Calculated properties

Task: estimate the revPBE+D3 result for orthorhombic GeS (space group Pnma, no. 62) (remark: D3 may have made this false).
Answer: cell parameter a 10.692 Å, length of lattice vector b 3.688 Å and length of lattice vector c 4.366 Å
When it is measured, a = 10.47, b = 3.641, c = 4.297 Å (diffraction, on the paper's own axes).

Q: What does optB86b-vdW give for Zr3Al (space group Pm-3m, no. 221)?
A: The site-resolved spin magnetic moment of Zr is 0.00 μ_B.

Q: What does r²SCAN+rVV10 give for monoclinic KClO3 (space group P21/m)?
A: The cohesive energy E_coh is 3.03 eV per atom.

Task: estimate the r²SCAN+rVV10, Reuss's bound, as under hydrostatic pressure result for kagome CsTi3Bi5.
Answer: bulk modulus B 25 GPa

Task: estimate the r²SCAN+D4, Reuss's bound, as under hydrostatic pressure result for trippkeite CuAs2O4.
Answer: bulk modulus B 37 GPa

Task: estimate the revPBE+D3 result for cubic TiBr4.
Answer: volume 33.4 Å³ per atom
Experimentally, TiBr4 (Pa-3) has a volume of 35.67 Å³/atom (diffraction).

Task: estimate the BLYP result for blue gold (AuIn2).
Answer: volume 27.9 Å³ per atom
Experimentally, it has a volume of 22.91 Å³/atom (diffraction).

Q: What does rVV10 give for Mg3Al2Si3O12 (space group Ia-3d)?
A: The single-crystal elastic constant C33 is 274 GPa, the single-crystal elastic constant C44 is 82.3 GPa and the single-crystal elastic constant C66 is 82.3 GPa.
In the lab, it shows a C44 of 91.6 GPa (garnet, Brillouin scattering).

Task: estimate the AFQMC result for 1T-PtS2 (structure relaxed with r2SCAN+rVV10).
Answer: cohesive energy E_coh 4.38 eV per atom
In the lab, it shows a cohesive energy of 4.25 eV per atom (heats of formation).

Task: estimate the r²SCAN+D3 result for Cs2ZnSn3Se8 (space group P2_12_12_1, no. 19).
Answer: calculated direct gap Eg^dir 1.57 eV
As measured, it has a band gap of 2.12 eV (orthorhombic).

Task: estimate the optB86b-vdW result for filled skutterudite LaFe4Sb12.
Answer: volume 22.4 Å³ per atom

Task: estimate the revTPSS result for 1T-VSe2.
Answer: shear modulus (isotropic average) 22.8 GPa, isotropic modulus of elasticity E 53.9 GPa, aggregate Poisson's ratio 0.180, single-crystal elastic constant C11 118 GPa, single-crystal elastic constant C12 14.5 GPa and single-crystal elastic constant C13 11.5 GPa

Q: What does r²SCANh give for cubic Cs2KMnF6?
A: The calculated direct gap Eg^dir is 2.68 eV.

Q: What does rev-vdW-DF2 give for Fe3P (space group I-4)?
A: The cell parameter a is 8.984 Å and the length of lattice vector c is 4.350 Å.
Experimentally, it has a = 9.1, c = 4.45 Å (tetragonal).

Q: What does vdW-DF3-opt2 give for C15 TaV2 (space group Fd-3m, no. 227)?
A: The enthalpy of formation is -0.10 eV per atom.

Q: What does r²SCAN give for InBr (space group Cmcm, no. 63)?
A: The enthalpy of formation is -0.77 eV per atom.
When it is measured, the formation enthalpy is -41.9 kcal/mol (298 K).